Calculations on tetragonal NbCo₄Al₃ in P4/mmm with HISS yield a DOS within ~0.2 eV of EF of 0.225 states/eV per atom.
Calculations on Mn2V3Pt2Ni3 in P4/mmm with GGA-PBEsol yield a DOS within ~0.2 eV of EF of 1.050 states/eV per atom, a spin polarization near the Fermi level of -12.20 %, a shear modulus (VRH average) of 93.98 GPa, a Hill-averaged Young's modulus of 242.3 GPa, a C11 of 333.7 GPa and a C12 of 66.19 GPa.
Calculations on tetragonal Rb₂TlScCl₆ in P4/mmm with rev-vdW-DF2 yield a cell volume per atom of 32.9 Å3/atom.
Calculations on trigonal GaSc₃N₃As in P3m1 (keeping the GaIn₃N₃As lattice) with r²SCAN yield a bulk modulus B of 92 GPa.
Calculations on monoclinic SnMgO₂ in P2₁/m (keeping the SnCdO₂ lattice) with r²SCAN yield a hole effective mass (harmonic mean over directions) of 1.227 m0.
With GGA-PBEsol, we obtain for monoclinic Sr₂PbB₃P₃O₁₅ in C2 a calculated direct band gap of 5.221 eV.
With r2SCAN+D3(BJ), we obtain for triclinic C₃₀H₃₂N₂O₂ in P-1 (P = 2 GPa) (remark: doubtful: two programs disagree under rVV10) a b lattice parameter of 7.908 Å and a relative change in volume ΔV/V0 of -10.22 %.
With HISS, we obtain for tetragonal Hf₂FeCu in P4/mmm a C13 of 114.0 GPa, a C33 of 245.8 GPa, a C44 of 105.6 GPa, a Poisson's ratio (Voigt–Reuss–Hill average) of 0.249, a longitudinal wave velocity of the polycrystalline aggregate of 4.812 km s⁻¹ and a transverse acoustic velocity vT in polycrystalline form of 2.781 km s⁻¹.
With rVV10, we obtain for monoclinic C₆H₄BCl₃N₂Se in C2/m (P = 6 GPa) a hole effective mass (harmonic mean over directions) of 1.302 m0.
With GGA-PBEsol, we obtain for tetragonal Ba₄AsTe₂I in I4/mmm an effective mass of electrons of 0.31 m0.
Calculations on Li3BiTe4 in I4/mmm with PET-MAD-S 1.6 (machine-learned potential) yield a cell volume per atom of 27.8 Å3/atom.
With MACE-MPA-0 (machine-learned potential), we obtain for cubic Mg₆GeO₈ in Fm-3m (ε_biax = -0.8% in the (001) plane) a strain energy per atom of 1.053 meV atom⁻¹ and a half-trace of the in-plane stress tensor (compression negative) of -2.105 GPa.
Calculations on tetragonal BaWO₄ (ε_biax = -2% in the (100) plane) with HSE06+BSE yield a lowest direct exciton binding energy of 1.972 eV, a photon energy of the first optically allowed exciton resonance of 4.674 eV and an index of refraction at 589 nm (excitons included) of 1.932. As measured, unstrained BaWO4 (I41/a) has a refractive index of 1.84.
With SevenNet-0 (machine-learned potential), we obtain for TlMgSbBr6 in P312 (at 1 GPa) a cell volume per atom of 34.4 Å3/atom.
With rev-vdW-DF2, we obtain for hexagonal WNb₃Se₈ in P-6m2 a calculated E_gap of 0.00 eV.
Calculations on orthorhombic Ba₂Sr₂LiZn in Amm2 with PET-OMat-S (machine-learned potential) yield a bulk modulus B of 11 GPa.